Calculated properties

| Crystal | Space group | Case | Functional | Remark | Result | lab value |
|---|---|---|---|---|---|---|
| RbAuS$_2$ | No. 127 | - | r2SCAN+rVV10 | - | energy of formation -0.70 eV per atom | - |
| PbSb2O6-type MnSb$_2$O$_6$ | - | - | r²SCAN | - | density 5.99 g/cm³; energy above competing phases 42 meV/atom; cohesive energy 4.47 eV/atom | - |
| Cu$_2$GeTe$_3$ | No. 44 | - | HSE06, intrinsic part, bands filled at 300 K | - | spin Hall conductivity in HSE06 78 ħ/e S/cm; spin Hall conductivity in HSE06 with the spin along its own flow 112 ħ/e S/cm | - |
| Sr$_3$AgZn | No. 11 | (101)-oriented surface | r²SCAN | - | surface energy 0.47 J/m² | - |
| CaIr$_2$GaSi | No. 129 | - | r2SCAN, intrinsic part, bands filled at 300 K | - | spin Hall conductivity in r2SCAN with the spin along its own flow 170 ħ/e S/cm; spin Hall conductivity in r2SCAN 553 ħ/e S/cm | - |
| Y$_4$Te$_7$ | No. 111 | - | r²SCAN | - | density 6.20 g/cm³; energy above competing phases 63 meV/atom; cohesive energy 4.43 eV/atom; states at Fermi level 0.14 per eV per atom | - |
| AlS | No. 194 | - | rev-vdW-DF2 | - | calculated band gap 1.38 eV | - |
| V$_6$O$_{11}$ | No. 2 | - | r²SCAN | - | volume 10.0 Å³ per atom | volume = 10.00 Å³/atom (diffraction) |
| Ag3PSe4 | Pmn21 | - | r²SCAN | - | energy of formation -0.16 eV per atom | - |
| CsInI₂ | R3̄m | temperature: 600, bands: hse06, carriers: electrons, doping: 19 | strained cells' levels (r2SCAN, without spin-orbit coupling) | - | electrons' deformation potential 1.5 eV | - |
| AuBe5-type ZrCu$_5$ | - | - | r²SCAN | - | mean ε2 of the transitions between bands from 800 to 2500 nm 47.1; mean absorption of a small sphere in water from 700 to 1350 nm 4.2 μm² per μm³; mean absorption of a small sphere in water from 400 to 700 nm 16.3 μm² per μm³ | - |
| Na$_6$Tl$_3$In | No. 11 | - | r²SCAN | - | volume 27.9 Å³ per atom | - |
| Zn$_2$Al$_2$S$_5$ | No. 4 | - | r²SCAN | - | shear modulus 30 GPa; Young's modulus 74 GPa | - |
| Cs$_2$AgCd | No. 160 | - | phonons alone in r2SCAN, at 300 K | relaxed again to a c axis 8% longer than its try's | mean free path of electrons at 300 K in r2SCAN, with any correction for spin-orbit coupling 10.4 nm; phonon-limited resistivity at 300 K in r2SCAN, with any correction for spin-orbit coupling 30.56 μΩ cm | - |
| CuAu-ordered InAlAs2 | P-4m2 | - | r2SCAN+rVV10 | - | lattice thermal conductivity along a at 300 K by the Boltzmann equation in r2SCAN 27.00 W/(m K); lattice thermal conductivity along b at 300 K by the Boltzmann equation in r2SCAN 27.00 W/(m K); lattice thermal conductivity along c at 300 K by the Boltzmann equation in r2SCAN 20.08 W/(m K); free path beyond which half of the heat is carried at 300 K by the Boltzmann equation in r2SCAN 201.8 nm; mean lattice thermal conductivity with one isotope of each element at 300 K by the Boltzmann equation in r2SCAN 24.75 W/(m K); share of the heat-carrying phonons' scattering that is by four-phonon collisions at 300 K by the Boltzmann equation in r2SCAN 14.0 % | - |
| Ca$_5$Ga$_6$O$_{14}$ | No. 36 | (110)-oriented surface | r²SCAN | - | surface energy 1.07 J/m² | - |